Simulation summary

With r2SCAN, we obtain for Al3MgAg3S7 in R3, No. 146 a shear modulus of 19 GPa and a Young's modulus of 53 GPa. With RPBE, we obtain for a (0001) slab of InPtPdNa2 in P3m1, No. 156 (remark: relaxed again to a volume 10% larger than its try's) an adsorption energy of O by RPBE of 0.53 eV, an adsorption energy of CO by RPBE of -1.11 eV and an adsorption energy of O less that of CO by RPBE of 1.64 eV. With r2SCAN, we obtain for a (103) slab of CoTc2MoTh2Si4 in Ibam, No. 72 a surface energy of 1.7 J/m². Calculations on a (10-1) slab of BeCo2Y2Si in C2/m, No. 12 with r2SCAN yield a work function of 2.5 eV. Calculations on Al2W3N6 in Cm with r2SCAN yield a net magnetic moment of 0.0 μB per atom. Calculations on monoclinic lithium zirconate with HSE06 yield a theoretical band gap of 5.6 eV. As measured, it has a smallest direct gap of 5.5 eV (powder, UV-vis diffuse reflectance). With r2SCAN, we obtain for Cu3PdSb in P4/nmm, No. 129 a volume of 15 Å³ per atom. Calculations on Bi2Sr5O2 in Ima2, No. 46 with r2SCAN yield a theoretical least direct gap of 1.47 eV. Calculations on Mg15SrAs8N24 in P1, No. 1 (no spin) with r²SCANh yield a density of 3.95 g/cm³. With LDA, we obtain for Rb2BaSiO4 in C2/m a density of 4.64 g/cm³. With r2SCAN, we obtain for In3Ir2 in I4/mmm, No. 139 a density of 13.08 g/cm³, an energy above competing phases of 185 meV/atom, a cohesive energy of 4.36 eV/atom and a states at Fermi level of 0.43 per eV per atom. Calculations on Ti15Ca16TeO48 in P1, No. 1 with r²SCANh yield a theoretical band gap of 2.0 eV. With r²SCANh, we obtain for W24N47Cl in C2 a volume of 20 Å³ per atom. Calculations on Pb2SbF7 in Fmm2, No. 42 with HSE06 yield a theoretical least direct gap of 5.87 eV. With r²SCAN, against HSE06's band edges, we obtain for C vacancy in AlSi29C29N in P31m a defect's deepest level, from the nearer band edge of 1.28 eV. Calculations on AlAu4Pd5 in Cmmm, No. 65 with PBEsol yield a net magnetic moment of 0.0 μB per atom. Calculations on a neutral nitrogen vacancy in TiMn3N4 in I4/mmm, No. 139 (N-rich) with r2SCAN yield a formation energy of 0.9 eV. Calculations on spinel cadmium indium selenide with DD-RSH-CAM with spin-orbit coupling yield a theoretical excess of the least direct gap over the band gap by DD-RSH-CAM of 0.07 eV. With r2SCAN, we obtain for KLa3Hf4Sb2Te2O24 in P-3 (face: (1 0 4)) a share of the equilibrium shape on {104} of 27 %. With r2SCAN, we obtain for Al18Zn3VTi6 in R-3, No. 148 a formation energy of -0.4 eV per atom. Calculations on WHfC2 in P63/mmc, No. 194 with r2SCAN yield a net magnetic moment of 0.0 μB per atom. Calculations on Na4TiO4 in Cmcm with PBE0 yield a formation energy of -2.1 eV per atom. Calculations on Sn2Zn3Li2S8 in P-4, No. 81 with derived from HSE06, and from the study of doping limits (r²SCAN, against HSE06's band edges) yield a span between the two doping limits of 0.74 eV. With HSE06, we obtain for CdIn2GeP4 in Pmn21 a formation energy of -0.2 eV per atom. With r²SCAN+D4, we obtain for HgRa4Sb in Cmmm, No. 65 a volume of 51 Å³ per atom. Calculations on a neutral oxygen vacancy in Ta5Ba6O18 in R-3m, No. 166 with r2SCAN yield a change of the net moment by a vacancy of 0.00 μB. With r2SCAN, we obtain for Ga2ZnDy2O7 in Pnnm, No. 58 a volume of 12 Å³ per atom. With PBEsol, we obtain for Ba2La3AsSe2S2 in I4/mmm a volume of 29 Å³ per atom. With r2SCAN, we obtain for platinum pernitride in Pa-3, No. 205 a volume of 9 Å³ per atom. Calculations on Ca15MgBi8I8 in Pc with r²SCAN+rVV10 yield a net magnetic moment of 0.0 μB per atom. Calculations on Rh3TlO6 in Cmmm, No. 65 with r2SCAN yield a volume of 12 Å³ per atom. With r2SCAN, we obtain for a (11-1) slab of Sn2MnO5 in Cc, No. 9 (remark: may be polar) a surface energy of 1.3 J/m².